Simulation summary

Calculations on Pd6CuAuIn2 (space group P-1) (+1.6% biaxial strain in the (001) plane) with DFT (PBEsol) yield a density of states within about 0.4 eV of the Fermi level of 0.447 states/eV per atom, an energy relative to the unstrained cell of 6.753 meV/atom and a mean in-plane stress, positive in tension of 4.142 GPa.
With HSE06 hybrid DFT, we obtain for Ga2B4N5As (space group P3m1, no. 156) (at the lattice parameters of Ga2B4N5P) a density of states within about 0.4 eV of the Fermi level of 0.175 states/eV per atom.
Calculations on YScZnIn (space group P-43m, no. 215) with r²SCAN+SOC yield a density of states within about 0.4 eV of the Fermi level of 0.607 states/eV per atom.
With r2SCAN meta-GGA, we obtain for ZrTi6C2N5 (space group Cm, no. 8) (-2% [010] uniaxial strain) a density of states within about 0.4 eV of the Fermi level of 0.327 states/eV per atom, an energy relative to the unstrained cell of 7.252 meV/atom and a uniaxial stress, positive in tension of -11.97 GPa.
Calculations on Si3C2Sn (space group P3m1) (at 12 GPa) with r²SCAN-L yield a density of states within about 0.4 eV of the Fermi level of 0.132 states/eV per atom.
Calculations on pyrochlore Y2Ru2O7 with r2SCAN meta-GGA yield a density of states within about 0.4 eV of the Fermi level of 0.241 states/eV per atom, a spin polarisation near the Fermi level of -94.21 % and a largest spin moment on one atom of 1.604 μB. Experiment gives Y2Ru2O7 (Fd-3m) an ordered moment of 1.36 μB (cubic pyrochlore, for Ru, neutron powder diffraction).
With r²SCAN+D3(BJ), we obtain for NbW3S4Se4 (space group P-6m2, no. 187) a density of states within about 0.4 eV of the Fermi level of 0.208 states/eV per atom.
With r2SCAN meta-GGA, we obtain for Ta3Nb4Ru6 (space group R-3m, no. 166) a density of states within about 0.4 eV of the Fermi level of 0.970 states/eV per atom.
Calculations on Y4CoCuPd (space group P2/m) with HSEsol+SOC yield a density of states within about 0.4 eV of the Fermi level of 0.566 states/eV per atom.
Calculations on HfZrV6Ge4 (space group Amm2, no. 38) (at the lattice parameters of HfZrTi6Ge4) with optB88-vdW yield a density of states within about 0.4 eV of the Fermi level of 0.681 states/eV per atom.
With WC, we obtain for Ag2CrSe2F (space group Pmmn) (no spin) a density of states within about 0.4 eV of the Fermi level of 0.809 states/eV per atom.
Calculations on Fe3Pd5 (space group Cmmm) (no spin) with r2SCAN meta-GGA yield a density of states within about 0.4 eV of the Fermi level of 2.066 states/eV per atom and an energy relative to the ferromagnetic start of 1865 meV per Fe atom.
Calculations on In5GaN3As3 (space group P3m1) (at 10 GPa) with DFT (PBEsol) yield a density of states within about 0.4 eV of the Fermi level of 0.289 states/eV per atom.
With DFT-LDA, we obtain for Sc6Ru4FeCo (space group P4/mmm, no. 123) a density of states within about 0.4 eV of the Fermi level of 0.889 states/eV per atom, a spin polarisation near the Fermi level of -21.29 % and a largest spin moment on one atom of 1.336 μB.
With r2SCAN meta-GGA, we obtain for MgMnSe2 (space group P4/mmm) (at 2.5 GPa) (remark: not the ground state) a density of states within about 0.4 eV of the Fermi level of 0.044 states/eV per atom, a spin polarisation near the Fermi level of 30.52 %, a largest spin moment on one atom of 4.596 μB and an orbital moment of the most magnetic element of 0.005 μB.
Calculations on La2AgPtGa4Al8 (space group I4/mmm, no. 139) with AM05 yield a density of states within about 0.4 eV of the Fermi level of 0.259 states/eV per atom.
Calculations on Mo4Au3O12 (space group Im-3, no. 204) (-2% biaxial strain parallel to (001)) with DFT (PBEsol) yield a density of states within about 0.4 eV of the Fermi level of 0.312 states/eV per atom, an energy relative to the unstrained cell of 14.72 meV/atom and a mean in-plane stress, positive in tension of -9.948 GPa.
Calculations on InGaAl10N10As2 (space group P1, no. 1) (+3% [100] uniaxial strain, lateral dimensions fixed) with r2SCAN meta-GGA yield a density of states within about 0.4 eV of the Fermi level of 0.042 states/eV per atom, an energy relative to the unstrained cell of 8.626 meV/atom and a uniaxial stress, positive in tension of 7.269 GPa.
With r2SCAN meta-GGA, we obtain for CoCu4Al7 (space group Cmm2, no. 35) a density of states within about 0.4 eV of the Fermi level of 0.370 states/eV per atom.
Calculations on Cr2NiAu (space group P4/mmm, no. 123) (+1.2% [110] uniaxial strain) with r2SCAN meta-GGA yield a density of states within about 0.4 eV of the Fermi level of 1.170 states/eV per atom, a largest spin moment on one atom of 3.435 μB, an energy relative to the unstrained cell of 0.664 meV/atom and a uniaxial stress, positive in tension of 1.706 GPa.
Calculations on Ruddlesden–Popper Sr3V2O7 with WC yield a density of states within about 0.4 eV of the Fermi level of 0.363 states/eV per atom, a spin polarisation near the Fermi level of 30.32 % and a largest spin moment on one atom of 0.532 μB.
Calculations on In3Ga3NSb5 (space group Pmm2, no. 25) with r2SCAN meta-GGA yield a density of states within about 0.4 eV of the Fermi level of 0.415 states/eV per atom.
Calculations on IrMn (space group P4/mmm, no. 123) with DFT (PBEsol) yield a density of states within about 0.4 eV of the Fermi level of 0.974 states/eV per atom, a shear modulus (Hill average) of 194.6 GPa, a Young's modulus (Hill average) of 469.4 GPa, a largest spin moment on one atom of 2.003 μB, a Poisson's ratio (Hill average) of 0.206 and a longitudinal speed of sound in a polycrystal of 5.689 km/s.
With HSE06 hybrid DFT, we obtain for In5GaP2As4 (space group P4mm, no. 99) (at 4.5 GPa) a density of states within about 0.4 eV of the Fermi level of 0.367 states/eV per atom.
Calculations on Sb6SeS5 (space group P1) with TASK yield a density of states within about 0.4 eV of the Fermi level of 0.054 states/eV per atom.
Calculations on V2Pt2Se5Te3 (space group P3m1, no. 156) with rVV10 (remark: doubtful: the average over energy may be far from the value at the Fermi level itself, and can even change the other way) yield a density of states within about 0.4 eV of the Fermi level of 0.588 states/eV per atom.
With HSE06 hybrid DFT, we obtain for MgCd2Sc6Pb3 (space group C2/m, no. 12) a density of states within about 0.4 eV of the Fermi level of 0.723 states/eV per atom.
With HSE06 hybrid DFT, we obtain for CuCo2Al3 (space group I4/mmm, no. 139) a density of states within about 0.4 eV of the Fermi level of 0.307 states/eV per atom, a shear modulus (Hill average) of 94.19 GPa, a Young's modulus (Hill average) of 239.4 GPa, an elastic constant C11 of 330.6 GPa, an elastic constant C12 of 63.02 GPa and an elastic constant C13 of 140.6 GPa.
With mBEEF, we obtain for W3TaS2Se4Te2 (space group P3m1) (P3m1 order with 4% unlike pairs) a density of states within about 0.4 eV of the Fermi level of 0.240 states/eV per atom.
Calculations on Ti12Cu3Ni (space group I4/mmm) with DFT (PBEsol) yield a density of states within about 0.4 eV of the Fermi level of 1.038 states/eV per atom.
Calculations on ZrCoGe (space group Pnma, no. 62) (+1% [010] uniaxial strain) with DFT (PBEsol) yield a density of states within about 0.4 eV of the Fermi level of 0.730 states/eV per atom, an energy relative to the unstrained cell of 0.945 meV/atom and a uniaxial stress, positive in tension of 1.834 GPa.
Calculations on W3PtS6Se2 (space group P3m1, no. 156) with GFN1-xTB (tight binding) yield a density of states within about 0.4 eV of the Fermi level of 0.462 states/eV per atom.